{"formula": "VZrHf2O8", "sg": "Cmmm", "case": "-1.2% biaxial strain in the (001) plane", "xc": "HSE06", "maximum local spin moment [Bohr magnetons]": 0.989}
{"formula": "Mn2Cs2Ge2O7", "sg": "P-31m", "xc": "PBE+U", "maximum local spin moment [Bohr magnetons]": 4.630}
{"formula": "ilmenite-type SnMnO3", "sg": "R-3", "case": "-1.5% biaxial strain in the (0001) plane", "xc": "PBE", "maximum local spin moment [Bohr magnetons]": 4.425, "energy relative to the unstrained structure [meV/atom]": 5.364, "avg. in-plane stress (+ = tension) [GPa]": -4.348}
{"formula": "PtMnLa2O6", "sg": "P21/c", "xc": "PBE+U", "maximum local spin moment [Bohr magnetons]": 4.510}
{"formula": "AlFeF5", "sg": "Immm", "xc": "PBEsol", "maximum local spin moment [Bohr magnetons]": 3.563}
{"formula": "V3BaO6", "sg": "R3m", "xc": "PBE+U", "maximum local spin moment [Bohr magnetons]": 1.730}
{"formula": "CrCsP2Se7", "sg": "C2", "case": "+0.5% uniaxial strain along [100]", "xc": "PBE", "maximum local spin moment [Bohr magnetons]": 2.845, "energy relative to the unstrained structure [meV/atom]": 0.101, "σ_uniaxial (tensile > 0) [GPa]": 0.216}
{"formula": "Fe2Li4O5", "sg": "C2/c", "xc": "r²SCAN", "maximum local spin moment [Bohr magnetons]": 3.930}
{"formula": "CoCs2SiO4", "sg": "Cmc21", "case": "spins alternating (001) planes", "xc": "PBE+U", "maximum local spin moment [Bohr magnetons]": 2.570}
{"formula": "MnSe", "sg": "Cmc21", "xc": "PBEsol", "maximum local spin moment [Bohr magnetons]": 3.924}
{"formula": "Sn3NiSb", "sg": "P42/mnm", "xc": "PBE", "maximum local spin moment [Bohr magnetons]": 0.000}
{"formula": "Ni3MgNa4F12", "sg": "Cmmm", "xc": "PBE+U", "maximum local spin moment [Bohr magnetons]": 1.850}
{"formula": "Rb5Mn2FeO6", "sg": "I-42d", "xc": "r²SCAN", "maximum local spin moment [Bohr magnetons]": 4.230}
{"formula": "RuFeKF6", "sg": "Imma", "xc": "PBE+U", "maximum local spin moment [Bohr magnetons]": 3.790}
{"formula": "SnMnCl6", "sg": "R3", "case": "+2% biaxial strain in the (0001) plane", "xc": "rev-vdW-DF2", "maximum local spin moment [Bohr magnetons]": 4.405, "energy relative to the unstrained structure [meV/atom]": 2.775, "avg. in-plane stress (+ = tension) [GPa]": 1.079}
{"formula": "MnBaAsCl", "sg": "Cm", "case": "+1.2% biaxial strain in the (001) plane", "xc": "vdW-DF-C09", "maximum local spin moment [Bohr magnetons]": 4.153, "energy relative to the unstrained structure [meV/atom]": 1.833, "avg. in-plane stress (+ = tension) [GPa]": 0.857}
{"formula": "CrPbF5", "sg": "P21/c", "xc": "PBE+U", "maximum local spin moment [Bohr magnetons]": 2.910}
{"formula": "TiVO4", "sg": "Pmn21", "xc": "PBE+U", "maximum local spin moment [Bohr magnetons]": 1.037}
{"formula": "TiGdNaO4", "sg": "Pbcm", "xc": "PBE+U", "maximum local spin moment [Bohr magnetons]": 6.840}
{"formula": "TlFeRbF6", "sg": "Imma", "xc": "PBE+U", "maximum local spin moment [Bohr magnetons]": 4.400}
{"formula": "alpha-MnS", "sg": "Fm-3m", "case": "at 6 GPa", "experimental value": "MnS (α, Fm-3m) at ambient pressure: ordered moment = 5 μB (for Mn, low temperature, neutron diffraction)", "xc": "HSEsol", "remark": "not the ground state", "maximum local spin moment [Bohr magnetons]": 4.478}
{"formula": "CrSBr", "sg": "Pmmn", "experimental value": "ordered moment = 3.09 μB (for Cr, at 1.8 K, by neutron diffraction, on a powder)", "xc": "rev-vdW-DF2", "maximum local spin moment [Bohr magnetons]": 2.885}
{"formula": "HfMnO2Br2", "sg": "Pmm2", "xc": "vdW-DF-C09", "maximum local spin moment [Bohr magnetons]": 4.483}
{"formula": "AlVS3", "sg": "R32", "xc": "PBEsol+U", "maximum local spin moment [Bohr magnetons]": 1.957}